{"compound": "A15 Nb₃Ge", "space_group": "Pm-3n, No. 223", "method": "PBEsol", "remark": "doubtful: the average over energy may be far from the value at the Fermi level itself, and can even change the other way", "density of states within about 0.2 eV of the Fermi level [states/eV per atom]": 1.423}
{"compound": "ZrBr3", "space_group": "P63/mcm", "system": "+0.8% biaxial strain in the (11-20) plane", "method": "PBE+D3(BJ)", "remark": "doubtful", "density of states within about 0.2 eV of the Fermi level [states/eV per atom]": 0.409}
{"compound": "cubic IrMo₂", "space_group": "Fm-3m, No. 225", "system": "3 GPa", "method": "r2SCAN", "density of states within about 0.2 eV of the Fermi level [states/eV per atom]": 0.860, "mean Fermi velocity [10⁵ m/s]": 3.992}
{"compound": "NiAl2", "space_group": "P21/m", "method": "revPBE", "density of states within about 0.2 eV of the Fermi level [states/eV per atom]": 0.473}
{"compound": "CoIr", "space_group": "R-3m", "method": "PBEsol", "remark": "not the ground state; doubtful", "density of states within about 0.2 eV of the Fermi level [states/eV per atom]": 1.371, "spin polarisation near the Fermi level [%]": -6.47, "resistivity times mean free path, ρλ (mean over directions) [10⁻¹⁶ Ω m²]": 4.168, "resistivity times mean free path, ρλ (in the basal plane) [10⁻¹⁶ Ω m²]": 4.093, "resistivity times mean free path, ρλ (along c) [10⁻¹⁶ Ω m²]": 4.325}
{"compound": "tetragonal TiNbSr₂O₆", "space_group": "P4/mmm, No. 123", "system": "uniaxial [001] strain of -1%", "method": "PBE", "density of states within about 0.2 eV of the Fermi level [states/eV per atom]": 0.206, "energy relative to the unstrained cell [meV/atom]": 1.193, "uniaxial stress, positive in tension [GPa]": -3.024}
{"compound": "hexagonal ReB₂", "space_group": "P6₃/mmc, No. 194", "system": "4 GPa", "method": "r2SCAN", "density of states within about 0.2 eV of the Fermi level [states/eV per atom]": 0.195, "melting point [K]": 2649, "lab value": "ReB2 (P63/mmc) at ambient pressure: melting point 2673 K (thermal analysis)"}
{"compound": "cubic TiSi₂", "space_group": "Fm-3m, No. 225", "method": "PBEsol", "density of states within about 0.2 eV of the Fermi level [states/eV per atom]": 1.077, "mean Fermi velocity [10⁵ m/s]": 3.584, "Drude plasma energy (mean over directions) [eV]": 5.249, "resistivity times mean free path, ρλ (mean over directions) [10⁻¹⁶ Ω m²]": 7.667, "energy relative to the Fddd structure [meV/atom]": 760.2, "lab value": "TiSi2 (Fddd): plasma energy 4.2 eV (optical)"}
{"compound": "tetragonal CuCo₂", "space_group": "I4/mcm, No. 140", "method": "LDA", "density of states within about 0.2 eV of the Fermi level [states/eV per atom]": 1.241, "spin polarisation near the Fermi level [%]": -72.01, "largest spin moment on one atom [μB]": 1.609}
{"compound": "tetragonal Al₄Ni₃Pt", "space_group": "P4/mmm, No. 123", "method": "rSCAN", "density of states within about 0.2 eV of the Fermi level [states/eV per atom]": 0.393}
{"compound": "MoMn", "space_group": "Cmmm", "system": "+0.5% uniaxial strain along [100]", "method": "LDA", "density of states within about 0.2 eV of the Fermi level [states/eV per atom]": 1.075, "mean Fermi velocity [10⁵ m/s]": 4.069, "spin polarisation near the Fermi level [%]": 39.85, "largest spin moment on one atom [μB]": 1.379}
{"compound": "TiNiGeSi", "space_group": "Pm", "system": "+1% uniaxial strain along [100]", "method": "LDA", "density of states within about 0.2 eV of the Fermi level [states/eV per atom]": 0.595}
{"compound": "delta-WN", "space_group": "P-6m2", "method": "PBE+SOC", "density of states within about 0.2 eV of the Fermi level [states/eV per atom]": 0.552, "mean Fermi velocity [10⁵ m/s]": 6.359}
{"compound": "Sr2RhO4", "space_group": "I4/mmm", "method": "PBE", "density of states within about 0.2 eV of the Fermi level [states/eV per atom]": 0.489, "spin polarisation near the Fermi level [%]": -29.76, "largest spin moment on one atom [μB]": 0.526}
{"compound": "karelianite (V₂O₃)", "system": "ε = +2% along [1-100], all other strain components zero", "method": "PBE", "density of states within about 0.2 eV of the Fermi level [states/eV per atom]": 0.977, "largest spin moment on one atom [μB]": 1.126, "energy relative to the unstrained cell [meV/atom]": 3.580, "uniaxial stress, positive in tension [GPa]": 5.623, "lab value": "unstrained V2O3 (R-3c): ordered moment 1.2 μB (for V)"}
{"compound": "trigonal TaWSe₂Te₂", "space_group": "P3m1, No. 156", "method": "LDA", "density of states within about 0.2 eV of the Fermi level [states/eV per atom]": 0.538}
{"compound": "monoclinic Al₆Cu₃Pt", "space_group": "Pm, No. 6", "system": "uniaxial [001] strain of +2%", "method": "r2SCAN", "density of states within about 0.2 eV of the Fermi level [states/eV per atom]": 0.252}
{"compound": "orthorhombic In₂Cu", "space_group": "Amm2, No. 38", "method": "PBEsol", "density of states within about 0.2 eV of the Fermi level [states/eV per atom]": 0.384}
{"compound": "rhombohedral TaZrCSi", "space_group": "R3m, No. 160", "system": "9 GPa", "method": "AM05", "density of states within about 0.2 eV of the Fermi level [states/eV per atom]": 0.618, "mean Fermi velocity [10⁵ m/s]": 4.219}
{"compound": "tetragonal Al₄NiPt₂Co", "space_group": "I4mm, No. 107", "method": "r²SCAN+rVV10", "density of states within about 0.2 eV of the Fermi level [states/eV per atom]": 0.349, "spin polarisation near the Fermi level [%]": 5.92, "largest spin moment on one atom [μB]": 1.110}
{"compound": "tetragonal ordered Ag₃P₀.₅As₀.₅", "space_group": "P4/mmm, No. 123", "method": "SCAN", "density of states within about 0.2 eV of the Fermi level [states/eV per atom]": 0.305}
{"compound": "monoclinic NiPtIr₂Si₄", "space_group": "Pm, No. 6", "method": "PBEsol", "density of states within about 0.2 eV of the Fermi level [states/eV per atom]": 0.189}
{"compound": "TlCuTiN2", "space_group": "P-4m2", "method": "r2SCAN", "density of states within about 0.2 eV of the Fermi level [states/eV per atom]": 0.217}
{"compound": "Pt₂VSe₆", "system": "nanosheet", "method": "vdW-DF-cx", "density of states within about 0.2 eV of the Fermi level [states/eV per atom]": 0.595, "spin polarisation near the Fermi level [%]": 78.98, "largest spin moment on one atom [μB]": 1.417}